First-principles data

r2SCAN predicts that B2 HfRu [Pm-3m] has a volume of 16.8 Å³/atom. As measured, HfRu (Pm-3m) has a volume of 16.90 Å³/atom (diffraction).
PET-MAD-S 1.6 (machine-learned potential) predicts that rhombohedral ordered Mg0.4Zn0.6S0.6Se0.4 [R3m] has a shear modulus (Hill average) of 25.65 GPa and a Young's modulus (Hill average) of 67.56 GPa.
WC gives CrB-type CaSi a formation energy of -0.64 eV/atom. As measured, CaSi (Cmcm) has a formation enthalpy of -99.21 kJ/mol (powder, 298 K, Knudsen effusion mass spectrometry and microbalance).
PBE gives orthorhombic Er2CoNi6As4 [Pmn2_1] a lattice constant a of 3.803 Å, a lattice constant b of 9.331 Å and a lattice constant c of 10.59 Å.
PBE+D3(BJ) gives monoclinic In2SbAsSeTe5 [Pm] ((001) in-plane biaxial strain of +2%, no out-of-plane cell relaxation) (remark: doubtful) a density of states within about 0.2 eV of the Fermi level of 0.245 states/eV per atom.
PBEsol predicts that monoclinic MoCrSi2 [P2_1] (biaxially strained by -2.4% in the (001) plane) (remark: doubtful) has a net magnetic moment of 0.00 μB/atom.
LDA gives monoclinic PbCd3Se2Te2 [Pm] a volume of 31.3 Å³/atom.
PBE predicts that V2AlC MAX phase [P63/mmc] has a lattice constant a of 2.908 Å, a lattice constant c of 13.14 Å, a density of 4.862 g/cm³ and a mean distance to the nearest neighbour of 2.198 Å. In experiments on it, a = 2.916, c = 13.13 Å and the density is 4.82 g/cm³ (211 MAX phase, theoretical density from lattice parameters).
PBEsol predicts that tetragonal Li2HfWO6 [P4/m] (remark: doubtful) has a mean electron effective mass of 0.64 m_e.
LDA predicts that CaF2-type CoSi2 (remark: without LO-TO splitting) has a highest zone-center phonon frequency of 348 cm-1.
PBEsol predicts that cubic FeCo [Pm-3m] (constrained to the BeCo lattice) has a density of states within about 0.2 eV of the Fermi level of 1.327 states/eV per atom, a mean Fermi velocity of 3.187 10⁵ m/s, a spin polarisation near the Fermi level of -22.46 % and a largest spin moment on one atom of 2.105 μB. In the lab, unstrained Fe0.5Co0.5 (alloy) shows an ordered moment of 2.9 μB (for Fe, neutron diffraction).
HSE06 predicts that a nanosheet of BeSiCSe has a calculated band gap of 1.50 eV.
GFN1-xTB (tight binding) gives tetragonal C3Si [P-4m2] (biaxially strained by +1% in the (001) plane) a calculated smallest direct gap of 3.176 eV.
PET-OMat-S (machine-learned potential) predicts that trigonal PdInSn2 [P-3m1] (biaxially strained by +2.4% in the (10-10) plane) has an energy relative to the unstrained cell of 5.210 meV/atom and a mean in-plane stress, positive in tension of 1.400 GPa.
LDA gives hexagonal ZnTe [P6_3/mmc] (constrained to the MnTe lattice) a density of states within about 0.2 eV of the Fermi level of 0.287 states/eV per atom and a mean Fermi velocity of 5.049 10⁵ m/s.
PET-OMat-S (machine-learned potential) gives NaSbTe2 [P4/mmm] a shear modulus (Hill average) of 11.07 GPa, a Young's modulus (Hill average) of 30.42 GPa, an energy relative to the P3m1 structure of -14.08 meV/atom and a Poisson's ratio (Hill average) of 0.374.